Calculated properties

| crystal | space group | case | observed | functional | result |
|---|---|---|---|---|---|
| tetragonal Ba2CaWO6 | I4/m, tetragonal | ε_biax = -4.5% in the (110) plane | unstrained Ba2CaWO6 (I4/m): volume = 14.81 Å³/atom (diffraction) | r2SCAN meta-GGA | volume per atom 14.0 Å^3/atom |
| monoclinic ordered Sc0.5In0.5N | C2/m, monoclinic | ε_biax = -2.25% in the (001) plane | - | RPBE | hole effective mass mh* harmonically averaged over directions 0.533 m_0 |
| monoclinic Ti3PtSi4 | Pm, monoclinic | ε_biax = -1.6% in the (001) plane | - | DFT (PBEsol) | DOS near EF (about ±0.2 eV) 0.611 states/eV per atom; E_strain 4.794 meV per atom; mean in-plane stress (negative in compression) -3.199 GPa |
| orthorhombic HfSnS4 | Cmmm, orthorhombic | - | - | MACE-MPA-0 (machine-learned potential) | volume per atom 23.0 Å^3/atom |